SCAN gives InGa2Al3P2N4 [Cm] an enthalpy of mixing ΔH_mix from the P1 end members InGa2Al3P6 and InGa2Al3N6 of 275.0 meV/atom. DFT-PBE predicts that the (10-10) surface of L11 NiCu [R-3m] (5.7 Å film) (remark: doubtful: it includes the strain energy of another functional's geometry) has a surface energy of 1.92 J m⁻². DFT-PBE predicts that the (010) surface of Mo2NiB2 [Immm] (6.7 Å film) (remark: doubtful: it includes the strain energy of another functional's geometry) has a surface energy of 2.97 J m⁻². DFT (LDA) gives MoS4Zr [Pmma, #51] (remark: doubtful: it includes the strain energy of another functional's geometry) a formation energy from the elements of -1.27 eV per atom. DFT-PBEsol gives a (10-10) slab of NZr [P6_3/mmc, #194] (11.0 Å slab) a WF of 3.39 eV. When NZr (Fm-3m) is measured, the work function is 3.9 eV. PET-OMAD-S (machine-learned potential) gives alpha-SnS [Pnma] a V/N of 23.2 Å3/atom. Experiment gives it a volume of 24.54 Å³/atom (diffraction). DFT-PBEsol gives Co_{Ni} (14-fold site) in B6Mg3Ni20 [Fm-3m, #225] (site fraction 1/20) a cell length a of 10.45 Å, a doped-site bond distance d_avg, averaged over the 2 nearest neighbours of 2.067 Å and a change in average atomic volume of 0.043 %. DFT-PBEsol gives hexagonal diamond Si [P6_3/mmc, #194] a V/N of 20.1 Å3/atom. When Si (Fd-3m) is measured, the volume is 20.02 Å³/atom (diffraction). DFT (LDA) predicts that an isolated sheet of InTe [P-6m2, #187] (number of layers: 1) has a cleaving energy of 0.23 J m⁻². hybrid DFT (HSE06) gives delafossite AlCuO2 [R-3m, #166] a computed E_g of 3.52 eV. TPSS predicts that Mo3Fe2CoB3 [Amm2] has a computed E_g of 0.00 eV. DFT (LDA) gives a (11-20) slab of HfNi2Sn2Zr [R3m, #160] (8.5 Å slab) a WF of 4.36 eV. DFT-PBE predicts that L12 Al3Y has a V/N of 19.4 Å3/atom. DFT-PBEsol predicts that Ga_{Pt} in pyrite-type PtSb2 [Pa-3, #205] (site fraction 1/8) has a cell length a of 6.496 Å, a doped-site bond distance d_avg, averaged over the 6 nearest neighbours of 2.765 Å and a change in average atomic volume of 1.684 %. PET-OMAD-S+D3(BJ) (machine-learned potential) gives ordered InSe0.75S0.25 [Cm, #8] a formation energy from the elements of -0.47 eV per atom. AM05 gives a (110) slab of CoGe [Pm-3m, #221] (10.2 Å slab) a net magnetization of 0.22 μ_B/atom.